cubic Sr2ScReO6 (Fm-3m, cubic), (001) biaxial strain, ε = +2.25% by PW91 => computed bandgap 0.00 eV
monoclinic ordered GeS0.25Se0.75 (Pm, monoclinic), under uniaxial strain of +1% in the [001] direction by LDA => computed lowest direct band-gap energy E_dir 0.895 eV
ZnSe (P63/mmc) by PBE+D3(BJ) => ΔE relative to the ZB phase 249.3 meV per atom
tetragonal ordered CaZr0.5Ti0.5O3 (P4/mmm, tetragonal) by GGA-PBEsol => crystallographic density Dx 4.173 g/cm3, average nearest-neighbour interatomic distance 2.118 angstrom, lattice constant a 5.602 angstrom, lattice parameter c 3.998 angstrom, mean distance d_avg of the 12 nearest atoms from the Ca site 2.810 angstrom
InAlSb2 (P3m1), +2% uniaxial strain along [11-20] by GGA-PBEsol => CBM effective mass 0.04 m₀
tetragonal Ti2MnFe (P4/mmm, tetragonal) by GGA-PBEsol => N(E) within ~0.2 eV of EF 0.644 states/eV per atom, average electron speed at the Fermi level 3.841 10⁵ m/s, spin polarisation of the electronic states near the Fermi level -34.59 %, largest local spin magnetic moment μ_spin 0.626 Bohr magnetons
NiCr2O4 (Fd-3m) by GGA-PBEsol => net magnetic moment μ 0.57 Bohr magnetons per atom; vs experimental value: saturation moment per atom = 0.043 μB (spinel)
cubic germanium telluride by r²SCAN => G_VRH 45.88 GPa, Hill Young's modulus EH 106.9 GPa, elastic constant C11 162.2 GPa, elastic constant C12 -1.40 GPa, elastic constant C44 30.52 GPa; vs experimental value: GeTe (R3m): shear modulus = 23.4 GPa (ultrasonic pulse-echo time of flight), Young's modulus = 50.9 GPa (resonant ultrasound spectroscopy at room temperature)
trigonal TiCo2Cu (P3m1, trigonal) by GGA-PBE => N(E) within ~0.2 eV of EF 0.908 states/eV per atom, average electron speed at the Fermi level 2.531 10⁵ m/s, spin polarisation of the electronic states near the Fermi level -29.18 %, largest local spin magnetic moment μ_spin 1.641 Bohr magnetons
orthorhombic ordered Hf0.5Ti0.5Si (Cmmm, orthorhombic) by LAK (remark: doubtful: it includes the strain energy of another functional's geometry) => E_form -0.35 eV/atom
Pd4V2Si3 (Amm2) by r²SCAN => E_form -0.42 eV/atom
monoclinic ordered W0.375Mo0.625 (C2, monoclinic) by PET-OMAD-S (machine-learned potential) => G_VRH 103.1 GPa, Hill Young's modulus EH 274.8 GPa, isotropic Poisson ratio (VRH) 0.332, longitudinal acoustic velocity (polycrystalline average) 5.449 km/s, polycrystalline transverse sound velocity 2.731 km/s, Debye characteristic temperature from elastic data 365.9 K
tetragonal Fe3CoPtNi (P4mm, tetragonal) by r²SCAN => N(E) within ~0.2 eV of EF 0.917 states/eV per atom, spin polarisation of the electronic states near the Fermi level -70.84 %, largest local spin magnetic moment μ_spin 3.191 Bohr magnetons
Hf3S4Se2, sheet, -1% uniaxial strain in its plane, at right angles to a shortest lattice vector by GGA-PBE => lattice constant a 3.694 angstrom, b-axis length 18.93 angstrom, average nearest-neighbour interatomic distance 2.568 angstrom, distance between the outermost atomic planes 3.313 angstrom, shortest Hf–neighbor distance in the first coordination shell 2.533 angstrom, distance from Hf to its farthest first-shell neighbor 2.693 angstrom
rhombohedral ordered Cd0.5Mg0.5S0.5Te0.5 (R3m, rhombohedral), (10-10) biaxial strain, ε = +2% by GGA-PBEsol => computed lowest direct band-gap energy E_dir 0.454 eV
orthorhombic CoNiSi2 (Pmc21, orthorhombic), (010) biaxial strain, ε = -1.5% by GFN1-xTB (tight binding) => strain-induced change in total energy 3.747 meV per atom, mean in-plane stress (negative in compression) -3.288 GPa